DFT results

crystal & symmetry & system & method & remark & result & expt. \\
\hline
IrCoCdSi & P4mm, tetragonal & (110) face, 8.0 Å thick layer & r²SCAN & - & magnetization M 0.24 μB per atom & - \\
MgGeO3 & C2/m & (100) surface, 6.2 Å film & HSE06 & - & calculated lowest direct bandgap 5.429 eV & bulk MgGeO3 (Pbca): optical gap 5.68 eV (polycrystal, 295 K, diffuse reflectance) \\
W2Mo2S5Se3 & Cm & sheet, 2 layers & r2SCAN+D3(BJ) & - & cleaving energy 0.46 J/m² & - \\
half-Heusler ScNiSb & F$\bar{4}$3m, cubic & neutral native Sc interstitial, 24-atom supercell, referenced to the pure elements & r²SCAN & - & defect formation energy 2.83 eV & - \\
hexagonal close-packed Ni & - & (0001) face, 14.1 Å thick layer & GGA-PBEsol & - & mean NN distance 2.436 Å; geometric slab thickness excluding atomic radii 12.00 Å; min. internuclear distance 2.431 Å & - \\
FeGa & Pm-3m & (110) surface, 6.1 Å film & LDA & - & density of states N(E) averaged over approximately E$_{F}$ ± 0.2 eV 1.357 states/eV per atom; electron spin polarization in an energy window around E$_{F}$ -57.18 %; largest single-site spin moment (m$_{max}$) 2.107 μB & - \\
Al$_{3}$P$_{2}$As & Pmn2$_{1}$, orthorhombic & (100) face, 5.9 Å thick layer & GGA-PBE & - & electron affinity χ 5.10 eV & - \\
LiNCO & Cm, monoclinic & - & GGA-PBE & doubtful & harmonic mean of the directional hole effective masses 2.224 mₑ & - \\
LiInTe2 & P3m1 & (11-20) surface, 6.8 Å film & GGA-PBEsol & - & mean NN distance 2.697 Å; geometric slab thickness excluding atomic radii 5.150 Å; min. internuclear distance 2.632 Å & - \\
Mg$_{2}$Si$_{2}$As$_{3}$P & C2, monoclinic & - & PET-OMat-S (machine-learned potential) & - & E$_{form}$ -0.33 eV/atom & - \\
La$_{4}$BiSb & I4mm, tetragonal & neutral Sb-site vacancy, 30-atom supercell, referenced to the pure elements & GGA-PBE & - & defect formation energy 4.15 eV & - \\
ordered Rb$_{0.5}$K$_{0.5}$Cl & R$\bar{3}$m, rhombohedral & (11$\bar{2}$0) face, 11.3 Å thick layer & GGA-PBEsol & - & electron affinity χ 1.38 eV & - \\
Mg$_{2}$ZnO$_{3}$ & Immm, orthorhombic & (001) face, 4.5 Å thick layer & HSE06@PBE & - & calculated band-gap energy 2.01 eV & - \\
WSiC$_{2}$ & P3m1, trigonal & B atom occupying a C lattice site (next to 4 Si), substitution level 1/16 & GGA-PBEsol & - & density of states N(E) averaged over approximately E$_{F}$ ± 0.4 eV 0.284 states/eV per atom & - \\
rocksalt ScN & - & W atom occupying a Sc lattice site, substitution level 1/16 & GGA-PBEsol & - & density of states N(E) averaged over approximately E$_{F}$ ± 0.4 eV 0.170 states/eV per atom & - \\
Re$_{3}$WS$_{4}$Se$_{4}$ & R3m, rhombohedral & - & rev-vdW-DF2 & doubtful: it includes the strain energy of another functional's geometry & enthalpy of mixing ΔH$_{mix}$ from the R3m end members WSSe and ReSSe -28.34 meV per atom & - \\